DFT results

Compound	Symmetry	Case	Method	Remark	Result	expt.
ScFeO3	R-3c, rhombohedral	-	SOGGA	-	formation energy -2.28 eV/atom	-
Ni6Pd2Sn3Sb	Pmm2, orthorhombic	[001] axis strained uniaxially by +1%	r2SCAN+rVV10	-	density of states within about 0.4 eV of the Fermi level 0.614 states/eV per atom; energy relative to the unstrained cell 0.737 meV/atom; uniaxial stress, positive in tension 1.436 GPa	-
Y4Ir3Au	P4/mmm, tetragonal	pressure: 3 GPa	HSE06	doubtful	density of states within about 0.2 eV of the Fermi level 0.339 states/eV per atom	-
KBiSSe	R3m, rhombohedral	R3m configuration, 50% heteroatomic pairs	r2SCANh	doubtful: it includes the strain energy of another functional's geometry	energy relative to the R3m order with 33% unlike pairs 0.015 meV/atom	-
CeNi	Cmcm, orthorhombic	[010] axis strained by +1%, remaining dimensions unchanged	HISS	-	density of states within about 0.2 eV of the Fermi level 0.598 states/eV per atom; mean Fermi velocity 3.239 10⁵ m/s	-
Hg2Sn2TeSSe2	Cm, monoclinic	-	r2SCAN+rVV10	doubtful: it includes the strain energy of another functional's geometry	formation energy -0.22 eV/atom	-
Ba2CuFeO3S	P4/nmm, tetragonal	-	MACE-MPA-0 (machine-learned potential)	without LO-TO splitting	highest zone-center phonon 570 cm-1	-
ZrSc3N4	Pm-3m	-	PET-MAD-S 1.6 (machine-learned potential)	-	formation energy -2.20 eV/atom	-
La2NiCu	P4/mmm, tetragonal	-	PBEsol	-	formation energy -0.14 eV/atom	-
TiIrCuAl5	P3m1, trigonal	biaxially strained by +2% in the (0001) plane	PBEsol	-	volume 15.6 Å³/atom	-
In4Ga2Se5S	P3m1, trigonal	[1-100] axis strained uniaxially by -1.2%	HSE06+D3	-	volume 27.5 Å³/atom	-
CaFeSi2	Cmcm, orthorhombic	pressure: 10 GPa	PBEsol	-	density of states within about 0.2 eV of the Fermi level 0.722 states/eV per atom; largest spin moment on one atom 0.000 μB	-
TiNb2Mo3	Cmmm, orthorhombic	-	AM05	-	calculated band gap 0.00 eV	-
TaMnPd6	P4/mmm, tetragonal	-	PBEsol	-	bulk modulus 207 GPa	-
NbSSe	P3m1, trigonal	at the lattice parameters of MoSSe	r2SCAN+D3(BJ)	-	mean distance to the nearest neighbour 2.494 Å; mean distance from the Nb site to its 6 nearest neighbours 2.501 Å	-
Co4Pt5Zn	P4/mmm, tetragonal	-	PET-OMat-S (machine-learned potential)	-	bulk modulus 176 GPa	-
WO3	P4/nmm	-	TPSS	-	formation energy -2.07 eV/atom	WO3 (P21/c): formation enthalpy = -201.45 kcal/mol (298 K, yellow form)
Hf2TiCr3C2	P3m1, trigonal	-	PBEsol	-	magnetic moment 0.18 μB/atom	-
Zr6GeBi2	P-6	-	PBEsol	-	volume 22.2 Å³/atom	-
NaBaCdAs	P4/nmm, tetragonal	-	PET-OMat-S (machine-learned potential)	-	elastic constant C11 25.60 GPa; elastic constant C12 26.57 GPa; elastic constant C13 15.51 GPa; elastic constant C33 32.73 GPa; elastic constant C44 4.51 GPa	-
Rb2TeCl4Br2	I4/mmm	-0.8% uniaxial strain along [110]	PBEsol	-	volume 30.7 Å³/atom	-
HgGaC4N4S4	I-4	-	MACE-MPA-0 (machine-learned potential)	doubtful: it relaxed to a cell whose proportions differ from the given one's by over 8%; without LO-TO splitting	highest zone-center phonon 2170 cm-1	-
Li3AcSb2	P-3m1	-	PBEsol	without LO-TO splitting	highest zone-center phonon 362 cm-1	-
Ti4C3O	Cmmm, orthorhombic	-	PBEsol+DMFT	-	largest lasting moment of a d shell in the paramagnet 0.053 μB; largest instantaneous moment of a d shell 1.487 μB; mass enhancement of the quasiparticles 1.116	-
SrAg2BiF8	P-1	-	PBEsol	-	volume 15.1 Å³/atom	-
MgZrZn	P4/nmm, tetragonal	shear strain of +1.5% between the [100] and [001] directions	SOGGA11	-	density of states within about 0.2 eV of the Fermi level 0.613 states/eV per atom; energy relative to the unstrained cell 0.724 meV/atom; shear stress 0.735 GPa	-
Ir2PtCu	P4/mmm, tetragonal	-	SevenNet-l3i5 (machine-learned potential)	-	elastic constant C44 128.7 GPa; Poisson's ratio (Hill average) 0.357; longitudinal speed of sound in a polycrystal 4.438 km/s; transverse speed of sound in a polycrystal 2.093 km/s; elastic Debye temperature 290.3 K	-
C2MgN2Se2	P21/c, monoclinic	pressure: 3 GPa	LAK	-	calculated smallest direct gap 3.288 eV	-
Sc2PSe	Pmmn, orthorhombic	-	optB86b-vdW	-	density of states within about 0.2 eV of the Fermi level 0.344 states/eV per atom	-
TiPt2S3Se3	P3m1, trigonal	biaxially strained by -1.6% in the (0001) plane	LDA	-	density of states within about 0.2 eV of the Fermi level 0.133 states/eV per atom	-
ζ′-Au5Sn	-	-	MS-PBEl	-	volume 17.9 Å³/atom	volume = 17.88 Å³/atom (diffraction)
HgCr2O4	I41/amd	-2% biaxial strain in the (100) plane	LDA	-	magnetic moment 0.00 μB/atom	-